Computed values

Sr₂HfPbO₆ (I4/m, tetragonal), on the lattice of Sr2HfSnO6 | DFT (LDA) | calculated energy gap: 2.90 eV
Sr2CdWO6 (Pmmn) | PET-OMat-S (machine-learned potential) | ΔE relative to I4/m: 54.48 meV per atom
arsenopyrite iron arsenide sulfide, -3% biaxial strain in the (100) plane | DFT (LDA) (remark: doubtful) | average electron effective mass: 2.33 m₀
LaAlO3 (Imma), at 1.5 GPa | DFT-PBEsol | volume: 10.7 Å^3/atom; vs experiment: LaAlO3 (Pm-3m) at ambient pressure: volume = 11.11 Å³/atom (diffraction)